DFT results

crystal, symmetry, system, theory, remark, result, experimental value
W5TiTa4, "P4/mmm, #123", -, DFT (PBEsol), -, heat of formation -0.06 eV/atom, -
AuSe2, "P63/mmc, #194", -, DFT (r2SCAN), -, average volume per atom 24.5 Å3/atom, -
Pd9Fe2Hf, "P-3m1, #164", -, optB88-vdW, not the ground state, electronic density of states near the Fermi level (within about 0.4 eV) 0.918 states/eV per atom; spin polarization near the Fermi level -40.99 %; maximum local spin moment 3.263 Bohr magnetons, -
GaTe, "R3m, #160", -, rev-vdW-DF2, -, average volume per atom 30.6 Å3/atom, GaTe (C2/m): volume = 29.94 Å³/atom (diffraction)
ZrS2, "R-3m, #166", (0001) plane strained biaxially by +1%, DFT (LDA), -, lowest ω_opt(Γ) (< 0 if imaginary) 21.93 cm⁻¹, -
ZnMg3Se4, "P-43m, #215", -, DFT (PBEsol), -, average volume per atom 25.2 Å3/atom, -
Sr2N2Cl, "C2/c, #15", at the lattice parameters of Ba2N2Cl, DFT (PBEsol), -, lowest ω_opt(Γ) (< 0 if imaginary) 47.69 cm⁻¹, -
BeZnTe2, I-42d, -, MS0, -, reciprocal of the direction-averaged inverse hole effective mass 0.275 m_0; energy per atom referenced to the P-4m2 structure -12.54 meV atom⁻¹, -
Ca2Co2BSi, Immm, -2% biaxial strain in the (100) plane, DFT (PBEsol), -, electronic density of states near the Fermi level (within about 0.2 eV) 0.491 states/eV per atom; average of the two in-plane principal stresses (tension taken as positive) -2.996 GPa, -
ZnAg2SiO4, "Pc, #7", uniaxial strain ∥ [001]: -0.5%, SG4, -, average volume per atom 12.8 Å3/atom, unstrained ZnAg2SiO4 (Pc): volume = 12.98 Å³/atom (diffraction)
Al3GaSb3As, "Pm, #6", -, DFT (PBEsol), doubtful: the gap is so narrow that the bands may be inverted, reciprocal of the direction-averaged inverse hole effective mass 0.111 m_0, -
Ru3Pd3Ta2Si4, "I4/mmm, #139", -, DFT (PBEsol), -, longitudinal sound velocity vl (polycrystalline) 5.370 km s⁻¹; transverse acoustic velocity vT in polycrystalline form 2.362 km s⁻¹; Debye characteristic temperature from elastic data 330.9 K, -
GaSnCsCl6, "P312, #149", -, r2SCAN+SOC, -, heat of formation -1.46 eV/atom, -
BiInY6O2, "Fm-3m, #225", -, HSE12s, -, average volume per atom 21.8 Å3/atom, -
Cs4RbF5, "C2/m, #12", -, r2SCAN0, -, average volume per atom 25.9 Å3/atom, -
KAg2Sb, Fm-3m, on the lattice of KNa2Sb, DFT (LDA), -, electronic density of states near the Fermi level (within about 0.2 eV) 0.236 states/eV per atom; Fermi velocity averaged over the Fermi surface 6.219 10⁵ m/s, -